First-principles data

Cs2S3 (Cmc2_1), lattice fixed to that of Cs2Se3 by DFT (LDA) → mean electron mass 0.66 electron masses
Mg2Pb2SeTe3 (Pmmm) by DFT (PBE) → volume 30.5 Å³ per atom
YSc5In2N8 (R3m), +3% uniaxial strain along [11-20] by DFT (r2SCAN) → hole mass (harmonic mean over directions) 0.496 m_e, energy relative to the unstrained cell 10.89 meV/atom, uniaxial stress, positive in tension 9.422 GPa
MnCdCl4, isolated sheet, isotropic in-plane strain of +1.2% by hybrid DFT (HSE06) → net moment 0.83 μB per atom
LaLuAl2O6 (P-3m1) by DFT (PBE) → lowest optical phonon at the zone centre (negative if imaginary) 83.74 cm⁻¹
Ni3CoSi8 (Pm-3m) by DFT (PBEsol) → volume 12.9 Å³ per atom
Na (I4/mmm) by DFT (LDA) → elastic constant C13 8.64 GPa, elastic constant C33 10.17 GPa, elastic constant C44 6.99 GPa, Poisson's ratio (Hill average) 0.348 [measured: Na (bcc, Im-3m): Poisson's ratio = 0.34 (298 K, annealed)]
cubic TiPbO3 (Pm-3m), under 5 GPa pressure by DFT (PBE) → volume 12.2 Å³ per atom [measured: TiPbO3 (P4mm) at ambient pressure: volume = 12.68 Å³/atom (298 K, diffraction)]
MoSiC2 (P6_3mc) by DFT (r2SCAN) → energy of formation 0.22 eV per atom
SnSi3 (Fmm2), +3% uniaxial strain along [001], other dimensions held by GFN1-xTB (tight binding) → energy relative to the unstrained cell 7.432 meV/atom, uniaxial stress, positive in tension 3.069 GPa
Ge2SeTe (P21/m) by r2SCAN+rVV10 → lattice constant a 9.166 Å, lattice constant b 3.982 Å, lattice constant c 12.30 Å, density 5.606 g/cm³, mean distance to the nearest neighbour 2.629 Å, β of the conventional cell 111.7 °
SbNbSe4, isolated sheet, isotropic in-plane strain of +1.5% by DFT (PBE) → mean distance to the nearest neighbour 2.646 Å, height between the outermost atoms 3.082 Å, shortest distance from Nb to its first shell of neighbours 2.590 Å, longest distance from Nb to its first shell of neighbours 2.649 Å
HgLi2I4 (P-42m) by DFT (PBE) → energy of formation -0.96 eV per atom
ScInN2 (C2/m), +1% biaxial strain in the (001) plane by hybrid DFT (HSE06) → calculated band gap 2.52 eV
BeMgO2 (P3m1), +0.5% strain applied along the [1-100] axis by GW (G₀W₀@PBE) → calculated band gap 6.99 eV
BiPtEr (F-43m) by revPBE → density of states within about 0.2 eV of the Fermi level 5.903 states/eV per atom, mean Fermi velocity 0.399 10⁵ m/s, spin polarisation near the Fermi level -94.06 %, largest spin moment on one atom 2.544 μB
ZnCuS2 (P-6m2) by DFT (LDA) (remark: doubtful: differences from other cells or methods may come from unequal k-meshes, smearings or other settings) → net moment 0.00 μB per atom
MnP-type FeAs (Pnma), -0.75% biaxial strain in the (100) plane by DFT (PBE) → net moment 0.00 μB per atom
AlGa3As4 (Amm2), -3% strain applied along the [001] axis by DFT (PBE) → calculated band gap 0.38 eV [measured: Ga0.75Al0.25As (alloy, F-43m): band gap = 1.81 eV (film, 300 K, direct, reflectivity)]
NbTaNa2O6 (Amm2), +2.4% strain applied along the [010] axis by DFT (PBE) → energy relative to the unstrained cell 4.219 meV/atom, uniaxial stress, positive in tension 4.462 GPa
ringwoodite (Mg2SiO4) by PBEsol+D3(BJ) (remark: doubtful) → hole mass (harmonic mean over directions) 2.598 m_e
Hf2S3Te (P3m1) by rev-vdW-DF2 → density of states within about 0.2 eV of the Fermi level 0.431 states/eV per atom
Ba2FeNbO6 (P4/mmm), +0.8% biaxial strain in the (110) plane by DFT (PBE) → net moment 0.44 μB per atom
ZnMg2CdTe4 (Cm) by DFT (PBEsol) → volume 32.2 Å³ per atom